With LDA, we obtain for ZnCd3Se4 in P-43m a volume of 26 Å³/atom.
Calculations on rutile tin dioxide in P42/mnm (+1.5% (001) biaxial strain) with PBE+D3(BJ) yield a volume of 13 Å³/atom. Measurements on unstrained SnO2 (P42/mnm) find a volume of 11.92 Å³/atom (diffraction).
Calculations on perovskite MgCNi3 (+2% (001) biaxial strain) with PET-MAD-S 1.6 (machine-learned potential) yield a volume of 11 Å³/atom.
Calculations on ordered LiBr0.75Cl0.25 in Pm-3m with GGA-PBEsol yield a volume of 19 Å³/atom.
With PET-MAD-S 1.6 (machine-learned potential), we obtain for TiTaMo2 in Fm-3m a volume of 16 Å³/atom.
Calculations on NaCl-type indium monotelluride with WC yield a volume of 30 Å³/atom. Experimentally, it has a volume of 29.22 Å³/atom (diffraction).
Calculations on germanium (-1.5% (001) biaxial strain) with MACE-MPA-0 (machine-learned potential) yield a volume of 23 Å³/atom. Experiment gives unstrained Ge (Fd-3m) a volume of 22.64 Å³/atom (298 K, diffraction).
Calculations on SiPt in Pmma with GGA-PBE yield a volume of 15 Å³/atom. When SiPt (Pnma) is measured, the volume is 14.95 Å³/atom (diffraction).
With GGA-PBE, we obtain for indium antimonide a volume of 36 Å³/atom. In experiments on it, the volume is 33.85 Å³/atom (diffraction).
Calculations on AgCuAl2 in P4/mmm with EAM (force field) (remark: doubtful: it relaxed to a cell whose proportions differ from the given one's by over 8%) yield a volume of 16 Å³/atom.
With SevenNet-l3i5 (machine-learned potential), we obtain for GaBP2 in P3m1 (+1% (0001) biaxial strain) a volume of 16 Å³/atom.
With MACE-MPA-0 (machine-learned potential), we obtain for LiAg in P4/mmm (superlattice, 3/3 stacking) a volume of 18 Å³/atom. Experiment gives LiAg (Pm-3m) a volume of 15.90 Å³/atom (diffraction).
With LDA, we obtain for Heusler TaRu2Ga in Fm-3m a volume of 14 Å³/atom.
With GGA-PBE, we obtain for AlB2N3 in I-4m2 a volume of 7 Å³/atom.
Calculations on L12 TaRh3 in Pm-3m with GGA-PBEsol yield a volume of 14 Å³/atom. In experiments on TaRh3 (Pm-3m), the volume is 14.38 Å³/atom (diffraction).
Calculations on Ag2Cd in R-3m with r²SCAN yield a volume of 18 Å³/atom.
With PET-OMAD-S (machine-learned potential), we obtain for rock-salt ZrC in Fm-3m (+0.75% biaxial strain in the (001) plane) a volume of 13 Å³/atom. As measured, unstrained ZrC (Fm-3m) has a volume of 12.98 Å³/atom (298 K, diffraction).
With GGA-PBEsol, we obtain for TiSi2C3 in P3m1 a volume of 11 Å³/atom.
Calculations on ordered Ti0.25Zr0.75N in P4/mmm with PET-OMat-S (machine-learned potential) yield a volume of 12 Å³/atom.
With PET-OMAD-S (machine-learned potential), we obtain for RhPt3 in Pm-3m a volume of 15 Å³/atom.
Calculations on SrAs2O6 in P-31m with PET-OMat-S (machine-learned potential) yield a volume of 13 Å³/atom.
With PBEsol+D3(BJ), we obtain for antifluorite magnesium silicide (-1.5% (001) biaxial strain) a volume of 20 Å³/atom. Experiment gives unstrained Mg2Si (Fm-3m) a volume of 21.22 Å³/atom (diffraction).
Calculations on IrCu in P-6m2 with GGA-PBEsol yield a volume of 13 Å³/atom.
Calculations on Li in Fm-3m with GGA-PBE yield a volume of 20 Å³/atom. Experimentally, it has a volume of 21.35 Å³/atom (diffraction).
Calculations on LiZnGe in P63mc with GGA-PBEsol yield a volume of 16 Å³/atom. As measured, LiZnGe (P-6m2) has a volume of 16.49 Å³/atom (diffraction).
Calculations on HgZn2SSe2 in I-4m2 with GGA-PBE yield a volume of 25 Å³/atom.
Calculations on LiAlTe2 in I-42d with LDA yield a volume of 28 Å³/atom.
With GFN1-xTB (tight binding), we obtain for Si2GeC in P-4m2 a volume of 16 Å³/atom.
With GGA-PBEsol, we obtain for 3R-YCuO2 a volume of 15 Å³/atom.
Calculations on rock-salt calcium sulfide in Fm-3m (-0.8% (111) biaxial strain) with LDA yield a volume of 22 Å³/atom. Measurements on unstrained CaS (Fm-3m) find a volume of 23.03 Å³/atom (diffraction).
Calculations on gallium arsenide (pressure: 0.5 GPa) with PET-OMat-S+D3(BJ) (machine-learned potential) yield a volume of 23 Å³/atom. In the lab, GaAs (F-43m) at ambient pressure shows a volume of 22.59 Å³/atom (diffraction).
With PET-MAD-S 1.6 (machine-learned potential), we obtain for BeSnS2 in P3m1 a volume of 23 Å³/atom.